Calculated properties

| Crystal | Space group | System | Theory | Remark | Result | expt. |
|---|---|---|---|---|---|---|
| Y-Pb compound Y5Pb3 | P63/mcm | - | PBE+D3 | - | E_f -0.6 eV atom⁻¹ | formation enthalpy -518.4 kJ/mol (high-temperature direct synthesis calorimetry) |
| Gd-Pt compound GdPt | Pnma | - | DFT-PBEsol | - | E_f -1.2 eV atom⁻¹ | formation enthalpy -218.6 kJ/mol (powder, direct synthesis calorimetry) |
| frankdicksonite (BaF2) | - | - | vdW-DF3-opt2 | - | isotropic shear modulus 24.9 GPa; isotropic modulus of elasticity E 65.6 GPa; ν_iso 0.318; elastic constant C11 92.8 GPa; elastic constant C12 43.8 GPa; elastic constant C13 43.8 GPa | shear modulus 25.1 GPa (fluorite), Young's modulus 65 GPa (cubic, polycrystal, 293 K), Poisson's ratio 0.31 (cubic, 293 K, polycrystal average from single-crystal data), C11 90.7 GPa (293 K), C12 41.57 GPa (single crystal, 298 K) |
| rock-salt NbC | Fm-3m | - | rVV10 | the same as its TO mode, since it is a metal in this method | zone-centre longitudinal optic mode frequency 498 cm⁻¹ | - |
| calcite-type VBO3 | R-3c | - | rev-vdW-DF2 | - | cell parameter a 4.623 Å; c-axis length 14.476 Å | a = 4.573, c = 14.32 Å (diffraction) |
| Nb2SnC MAX phase | - | - | rVV10 | - | cell volume per atom 16 A^3/atom | - |
| yttrium boride YB6 | Pm-3m | - | MS2 | - | E_f -0.4 eV atom⁻¹ | - |
| defect stannite HgIn2Te4 | - | at the r2SCAN+rVV10 geometry | G0W0@PBE | - | calculated electronic band gap 1.1 eV | band gap 0.9 eV (defect stannite, single crystal, 300 K, direct, E perpendicular to c, electroreflectance) |
| NaAsSe2 | Pbca | - | AM05 | - | cell volume per atom 27 A^3/atom | volume 26.13 Å³/atom (diffraction) |
| molybdenum iodide MoI2 | Cmce | - | PET-MAD (a learned potential that was trained on r2SCAN), at its own relaxed structure and not DFT's | - | cell volume per atom 37 A^3/atom | volume 34.64 Å³/atom (diffraction) |
| rutile MgF2 | P42/mnm | r²SCAN-relaxed geometry | an optimally tuned hybrid | - | calculated electronic band gap 13.3 eV | band gap 12.0 eV |
| rhombohedral Sb | - | - | optB86b-vdW, Reuss's bound, as under hydrostatic pressure | - | incompressibility 37 GPa | bulk modulus 42 GPa (trigonal) |